Calculated properties

Within DFT-HSE06, SnBi$_{4}$Po$_{7}$ (#164) (remark: without spin-orbit coupling) is found to have a theoretical energy gap of 0.1 eV.
wurtzite-derived Mg$_{2}$PN$_{3}$ was studied in DFT-r2SCAN, where its theoretical energy gap equals 4.3 eV. Experiment gives it a band gap of 5.3 eV (powder, N K-edge X-ray emission and absorption spectroscopy).
Within DFT-HSE06, Na2CdCl4 (Pbam) is found to have a theoretical energy gap of 5.1 eV.
Within DFT-HSE06, wurtzite silicon carbide is found to have a theoretical energy gap of 3.1 eV. In experiments on it, the band gap is 3.2 eV (2H).
Within DFT-HSE06, Pb$_{3}$Ga$_{4}$O$_{12}$ (#2) is found to have a theoretical energy gap of 1.6 eV.
LT-TiPtGe was studied in DFT-HSE06, where its theoretical energy gap equals 1.6 eV.
Cu$_{3}$SiO$_{4}$ (#121) was studied in DFT-HSE06, where its theoretical energy gap equals 0.6 eV.
Within DFT-HSE06, MgIn2S4 (Fd-3m) is found to have a theoretical energy gap of 2.8 eV.
Ba$_{4}$FeNbO$_{8}$ (#65) was studied in r2SCAN+U, where its theoretical energy gap equals 2.1 eV.
Sr$_{2}$Pt$_{2}$Ge (#15) was studied in DFT-r2SCAN, where its theoretical energy gap equals 0.0 eV.
Within DFT-r2SCAN, NiVO$_{4}$ (#12) is found to have a theoretical energy gap of 0.0 eV.
Within DFT-HSE06, chalcopyrite ZnGeSb$_{2}$ (#122) is found to have a theoretical energy gap of 0.5 eV.
Within DFT-HSE06, Ca$_{2}$BiF (#63) is found to have a theoretical energy gap of 1.1 eV.
Hf$_{2}$MoO$_{6}$ (#2) was studied in DFT-HSE06, where its theoretical energy gap equals 1.9 eV.
Ba2HBr2F (P4/nmm) was studied in DFT-HSE06, where its theoretical energy gap equals 4.6 eV.
Ba$_{3}$Zn$_{8}$ (#71) was studied in DFT-r2SCAN, where its theoretical energy gap equals 0.0 eV.
Within DFT-r2SCAN, Zn$_{2}$PI (#122) is found to have a theoretical energy gap of 2.4 eV.
Within DFT-HSE06, AlTa$_{3}$O$_{9}$ (#15) is found to have a theoretical energy gap of 5.0 eV.
Within DFT-HSE06, BeGeAsP (#9) is found to have a theoretical energy gap of 1.4 eV.
Within DFT-HSE06, AgMgGaSe3 (Cm) is found to have a theoretical energy gap of 1.3 eV.
TlScSe$_{2}$ (#166) was studied in DFT-HSE06, where its theoretical energy gap equals 1.0 eV.
In$_{2}$MoO$_{4}$(TeO$_{3}$)$_{2}$ (#14) was studied in DFT-HSE06, where its theoretical energy gap equals 4.0 eV.
Ba$_{5}$SrO$_{6}$ (#12) was studied in DFT-HSE06, where its theoretical energy gap equals 3.5 eV.
BaCd$_{2}$(PO$_{4}$)$_{2}$ (#148) was studied in DFT-HSE06, where its theoretical energy gap equals 4.5 eV.
Li$_{2}$AgF$_{6}$ (#136) was studied in DFT-HSE06, where its theoretical energy gap equals 2.4 eV.
Within DD-r2SCANH with spin-orbit coupling, Sc$_{4}$Ga$_{2}$O$_{9}$ (#14) is found to have a theoretical energy gap of 6.5 eV.
Zn$_{5}$TeSe$_{4}$ (#82) was studied in DFT-HSE06, where its theoretical energy gap equals 2.2 eV.
Na$_{2}$PdSe$_{2}$ (#36) was studied in HSE06+D3, where its theoretical energy gap equals 1.6 eV.
Li$_{3}$BP$_{2}$O$_{8}$ (#2) was studied in DFT-r2SCAN, where its theoretical energy gap equals 7.1 eV.
Au3InBi2 (Cmcm) was studied in DFT-r2SCAN, where its theoretical energy gap equals 0.0 eV.
Ca$_{3}$Ni$_{2}$Ge$_{3}$ (#63) was studied in DFT-HSE06, where its theoretical energy gap equals 0.0 eV.
Within DFT-r2SCAN, HfZrN (#31) is found to have a theoretical energy gap of 0.0 eV.